{"compound": "Al₂NP", "space_group": "P3m1", "method": "DFT-PBE", "compression modulus [GPa]": 111}
{"compound": "Ru₃Ni₂", "space_group": "P4/mmm", "method": "SevenNet-0 (machine-learned potential)", "compression modulus [GPa]": 251}
{"compound": "HfZrSn₂O₈", "space_group": "P-4m2", "method": "DFT-PBEsol", "compression modulus [GPa]": 174}
{"compound": "InAsAl₂P₄", "space_group": "P3m1", "method": "PET-MAD-S 1.6 (machine-learned potential)", "compression modulus [GPa]": 70}
{"compound": "TaN", "space_group": "P6₃/mmc", "observed": "TaN (phase not stated): bulk modulus 288 GPa", "method": "PET-OMat-S (machine-learned potential)", "compression modulus [GPa]": 351}
{"compound": "wurtzite InN", "observed": "bulk modulus 139 GPa (wurtzite, X-ray)", "method": "PET-OMat-S+D3(BJ) (machine-learned potential)", "compression modulus [GPa]": 128}
{"compound": "Bi₂Sb₂SeTe₅", "space_group": "Cm", "method": "PET-MAD-S 1.6+D3(BJ) (machine-learned potential)", "compression modulus [GPa]": 29}
{"compound": "Sr2CuTeO6", "space_group": "I4/m", "method": "DFT-PBEsol", "compression modulus [GPa]": 126}
{"compound": "MoCoAl₁₀", "space_group": "R-3", "method": "EAM (force field)", "remark": "doubtful: it relaxed to a cell whose proportions differ from the given one's by over 8%", "compression modulus [GPa]": 77}
{"compound": "Hg₂SSe", "space_group": "R3m", "method": "CHGNet 0.3.0+D3(BJ) (machine-learned potential)", "compression modulus [GPa]": 53}
{"compound": "ZnSiN₂", "space_group": "R3m", "method": "PET-OMAD-S+D3(BJ) (machine-learned potential)", "compression modulus [GPa]": 191}
{"compound": "HfCoNiSi₂", "space_group": "F222", "system": "F222 ordering", "method": "PET-OMat-S (machine-learned potential)", "compression modulus [GPa]": 179}
{"compound": "GaRu2Al", "space_group": "Fm-3m", "system": "on the lattice of GaNi2Al", "method": "PET-OMat-S (machine-learned potential)", "compression modulus [GPa]": 347}
{"compound": "FeAsI", "space_group": "Pmn2₁", "method": "DFT-PBEsol", "compression modulus [GPa]": 97}
{"compound": "AuScHg₂", "space_group": "Fm-3m", "method": "DFT-PBE", "compression modulus [GPa]": 87}
{"compound": "Mo₃WS₈", "space_group": "Imm2", "method": "PET-OMAD-S+D3(BJ) (machine-learned potential)", "compression modulus [GPa]": 82}
{"compound": "ScZnInO₄", "space_group": "R3m", "method": "SevenNet-l3i5+D3(BJ) (machine-learned potential)", "compression modulus [GPa]": 145}
{"compound": "GaB3P4", "space_group": "P-43m", "method": "SCAN", "compression modulus [GPa]": 127}
{"compound": "TiNbS₄", "space_group": "P-4m2", "method": "MACE-MPA-0 (machine-learned potential)", "compression modulus [GPa]": 105}
{"compound": "Cd3ZnSe4", "space_group": "Pc", "method": "Stillinger-Weber (force field)", "compression modulus [GPa]": 57}
{"compound": "MgCr₂O₄", "space_group": "I4₁/amd", "observed": "MgCr2O4 (spinel, Fd-3m): bulk modulus 189 GPa", "method": "PET-OMat-S+D3(BJ) (machine-learned potential)", "remark": "doubtful", "compression modulus [GPa]": 172}
{"compound": "Ta₄Nb₄As₃P₅", "space_group": "Pm", "method": "PET-MAD-S 1.6 (machine-learned potential)", "compression modulus [GPa]": 167}
{"compound": "Cs₂Mg₃N₂S", "space_group": "P6/mmm", "method": "PET-OMat-S (machine-learned potential)", "compression modulus [GPa]": 24}
{"compound": "InGa2AlO6", "space_group": "R3", "method": "DFT-PBE", "compression modulus [GPa]": 184}